Computed values

With HISS, we obtain for ZnMg3CdS2Te3 in #8 a theoretical smallest direct gap of 2.587 eV.
Calculations on LaAgZnAs2 in P3m1 (on the lattice of LaAgZnP2) with HSE12s yield a theoretical smallest direct gap of 1.020 eV.
With r²SCAN50, we obtain for B2PSb in R3m (+3% biaxial strain in the (11-20) plane) a theoretical smallest direct gap of 3.915 eV.
With r²SCAN+D3(BJ)-ATM, we obtain for GaIn3Se4 in #160 (biaxial ε∥ = +1.5%, (0001) plane) a theoretical smallest direct gap of 0.511 eV.
Calculations on LaCa4B3O10 in #8 (pressurized to 10 GPa) with HSE06 yield a theoretical smallest direct gap of 6.493 eV.
With HSE06, we obtain for PtZrGe in #216 (biaxial ε∥ = -3%, (001) plane) a theoretical smallest direct gap of 2.347 eV.
Calculations on ZnHgCdS3 in #25 with PBEsol0 yield a theoretical smallest direct gap of 2.161 eV.
Calculations on ZrBa6Te3Se5 in #42 with RS-DDH yield a theoretical smallest direct gap of 2.671 eV.
Calculations on AuPbCl3 in Pm (on the lattice of AgPbCl3) with TASK yield a theoretical smallest direct gap of 4.807 eV.
Calculations on SnScIO6 in #149 with GLLB-SC yield a theoretical smallest direct gap of 1.971 eV.
With HSE06, we obtain for In2SbGaAlAs5 in #8 (under uniaxial strain of +3% in the [001] direction) a theoretical smallest direct gap of 1.101 eV.
With mTASK, we obtain for AgBC4N4 in #215 a theoretical smallest direct gap of 5.271 eV.
With HSE06, we obtain for open-framework Si (Si24) a theoretical smallest direct gap of 1.093 eV. In the lab, it shows a smallest direct gap of 1.51 eV (single crystal, optical absorption).
With HSE06, we obtain for InGa5B2N8 in R3m a theoretical smallest direct gap of 2.149 eV and a direction-averaged hole mass mh (harmonic mean) of 0.706 mₑ.
Calculations on B3P2Sb in Imm2 (+2.4% uniaxial strain along [100]) with PBEsol yield a theoretical smallest direct gap of 0.770 eV.
Calculations on CsO3Cl in #160 with r2SCAN yield a theoretical smallest direct gap of 5.852 eV.
Calculations on LaKSe2 in #164 with mBJ yield a theoretical smallest direct gap of 3.019 eV.
Calculations on Ba2SeH2 in #164 (pressurized to 2 GPa) with DD-r²SCANH yield a theoretical smallest direct gap of 3.994 eV.
Calculations on K2TeO4 in #139 with RS-DDH yield a theoretical smallest direct gap of 5.013 eV.
With DSH, we obtain for TiSnO3 in #11 (biaxial ε∥ = -1.2%, (010) plane) a theoretical smallest direct gap of 3.589 eV.
Calculations on Li6PO5I in #216 with LDA yield a theoretical smallest direct gap of 5.247 eV.
Calculations on Al4NP2As in #160 (in the Ga4NP2As lattice) with r2SCAN yield a theoretical smallest direct gap of 0.230 eV.
With HSE06, we obtain for AlGa4P5 in #160 a theoretical smallest direct gap of 2.691 eV.
Calculations on IrRbCs2Cl6 in #225 with PBEsol yield a theoretical smallest direct gap of 1.968 eV.